Q: What does r2SCAN give for MnFeSiN3 [P2_1, No. 4]?
A: The net spin moment is 0.0 Bohr magnetons per atom.

Task: estimate the r2SCAN+rVV10 result for the lithium silver sulfide LiAgS [C2/m, No. 12].
Answer: volume per atom 17 Å³/atom

Q: What does r2SCAN+U give for the rubidium calcium chromium fluoride Rb2CaCrF6 [I4_1md, No. 109]?
A: The formation energy is -3.3 eV/atom.

Q: What does G₀W₀@r2SCAN give for Sr2Sb2O2Se3 [C2/c, No. 15] (start: r²SCAN)?
A: The minimum direct G0W0 band gap (r2SCAN starting point) is 2.51 eV and the smallest vertical gap minus band gap by single-shot GW on r2SCAN orbitals is 0.00 eV.
Measurements on Sr2Sb2O2Se3 (P21/c) find a band gap of 1.72 eV (powder, diffuse reflectance).

Q: What does r2SCAN give for the europium silicide EuSi2 [I4_1/amd, No. 141]?
A: The ρ_calc is 5.56 g/cm³, the formation energy ΔEcp relative to the most competing phases is -60 meV atom⁻¹, the crystal binding energy relative to isolated atoms is 4.41 eV/atom and the density of states at the Fermi energy is 0.37 per eV per atom.
In the lab, it shows a density of 5.52 g/cm³.

Task: estimate the r2SCAN result for the manganese rhodium aluminum boride Mn2Rh5AlB2 [P4/mbm, No. 127].
Answer: net spin moment 0.0 Bohr magnetons per atom

Q: What does HSEsol give for the potassium magnesium indium antimonide KMgInSb2 [I-4m2, No. 119]?
A: The computed minimum direct energy gap is 0.63 eV, the ρ_calc is 4.41 g/cm³ and the formation energy ΔEcp relative to the most competing phases is 33 meV atom⁻¹.

Q: What does PBE give for VOF [P2_13, No. 198]?
A: The site magnetic moment (max.) is 1.56 μ_B, the net magnetization is 0.77 T, the Fermi-level spin polarization magnitude is 100 % and the E(lowest non-FM order) − E(FM) is 105 meV per magnetic atom.

Task: estimate the r2SCAN result for the lead palladium oxide PbPdO2 [Imma, No. 74].
Answer: K0 96 GPa

Q: What does PBEsol give for CsSmZnTe3 [Cmcm]?
A: The ΔE(f → empty bands) in the Hubbard-I limit is 6.8 eV.

Task: estimate the r2SCAN+U result for TlMnPO4 [Pna2_1, No. 33].
Answer: volume per atom 16 Å³/atom

Task: estimate the PBE result for the cesium niobium chloride CsNbCl6 [C2/c, No. 15].
Answer: ρ_calc 2.72 g/cm³, formation energy ΔEcp relative to the most competing phases -34 meV atom⁻¹ and crystal binding energy relative to isolated atoms 3.60 eV/atom

Q: What does PBE give for half-Heusler HfIrAs [F-43m, No. 216]?
A: The net spin moment is 0.0 Bohr magnetons per atom.

Task: estimate the r2SCAN result for the rubidium bismuth fluoride RbBi2F7 [Cmm2, No. 35].
Answer: formation energy -2.7 eV/atom

Q: What does r2SCAN+rVV10 give for KNaSe [P63/mmc]?
A: The computed energy gap is 2.5 eV.

Q: What does r2SCAN give for RhPt3Zn4 [P4/mmm]?
A: The K0 is 195 GPa.